- InAlSbAs (P3m1): QSGW theoretical band-gap energy 0.94 eV
- Fe2Te3O12 (P21/c): HSE06 (remark: not the ground state) theoretical band-gap energy 3.55 eV
- silver(I) oxide (Ag₂O) (P4₂/mnm): rev-vdW-DF2 theoretical band-gap energy 0.00 eV; vs observed: Ag2O (Pn-3m): band gap = 1.34 eV (powder, UV-Vis diffuse reflectance)
- BaInVF₆ (P3m1), 120° spin spiral: LDA theoretical band-gap energy 0.00 eV
- Sc₃AlO₆ (R3), external pressure of 9 GPa: mBJ theoretical band-gap energy 5.68 eV
- Cu₂Cr₃TaS₈ (R3̄m), 120° spin configuration: PBEsol theoretical band-gap energy 0.00 eV
- Si₂H₂Cl₄ (P2₁/c), external pressure of 6 GPa: LDA theoretical band-gap energy 3.73 eV
- C2N2S3 (Pnma): evGW0@r²SCAN theoretical band-gap energy 5.53 eV
- Sn₄C₂TeSe (P6̄m2), external pressure of 9 GPa: rMS-RPBEl theoretical band-gap energy 0.00 eV
- MgZn₂Bi₂ (P3̄m1): HSE12s theoretical band-gap energy 0.00 eV
- VPtAl (P63/mmc), spins alternating (10-10) planes: PBEsol theoretical band-gap energy 0.00 eV
- ScIn₂AlN₄ (P4/mmm): SCAN theoretical band-gap energy 1.20 eV
- pyrite-type SiN₂, (001) in-plane biaxial strain of +1.2%: r2SCAN theoretical band-gap energy 5.61 eV
- Ni₆Al₅Si (Cmmm): HSEsol theoretical band-gap energy 0.00 eV
- HfTiSSe₃ (Pm), shear strain of +4.5% between the [010] and [100] directions: r²SCAN+D3(BJ) (remark: doubtful: the gap is so narrow that the bands may be crossed or inverted) theoretical band-gap energy 0.09 eV
- Y₄Ta₃NbO₁₆ (C2), same cell size and shape as Sc₄Ta₃NbO₁₆: HSE06 theoretical band-gap energy 4.91 eV
- Y2SeO6 (I-42m), -1% biaxial strain in the (110) plane: PBEsol theoretical band-gap energy 3.65 eV
- Ba2Lu2Se5 (Ima2): HSE06 theoretical band-gap energy 2.58 eV
- CaMgHg₂Zn₃S₇ (Cm), external pressure of 0.5 GPa: HSE06 theoretical band-gap energy 2.42 eV
- InAlS2 (C2/m): r²SCAN+rVV10 theoretical band-gap energy 0.00 eV
- InGa₃Al₂N₆ (C222): HSE06 theoretical band-gap energy 3.05 eV
- LaY₃Si₄ (Pm), Amm2 chemical order, 39% hetero-pairs: HSE06 theoretical band-gap energy 0.00 eV
- AuCuO (P2₁/m), (100) in-plane biaxial strain of -0.5%: PBEsol theoretical band-gap energy 0.16 eV
- wurtz-stannite AgCd₂GaS₄, [001] axis strained uniaxially by -3.6%: PBEsol theoretical band-gap energy 1.13 eV; vs observed: unstrained AgCd2GaS4 (Pmn21): band gap = 2.28 eV (single crystal, 297 K, optical absorption edge)
- AuSbTe (C2/c): HISS theoretical band-gap energy 1.05 eV
- ZrIrAs (P4₂/mmc): N12-SX theoretical band-gap energy 0.00 eV
- FeH3 (Pm-3m): rSCAN theoretical band-gap energy 0.00 eV
- delta-niobium mononitride, external pressure of 1.5 GPa: r2SCAN theoretical band-gap energy 0.00 eV; vs observed: NbN (Fm-3m) at ambient pressure: band gap = 0 eV (a metal, no gap)
- ordered In₀.₆Ga₀.₄As (C2): r²SCANh theoretical band-gap energy 0.82 eV
- WCo3 (R-3m): PBEsol theoretical band-gap energy 0.00 eV
- CrSiO₃ (Pmma), parallel spins: SCAN0 theoretical band-gap energy 4.27 eV
- Au₅Ag (P6̄2m): HSE06 theoretical band-gap energy 0.00 eV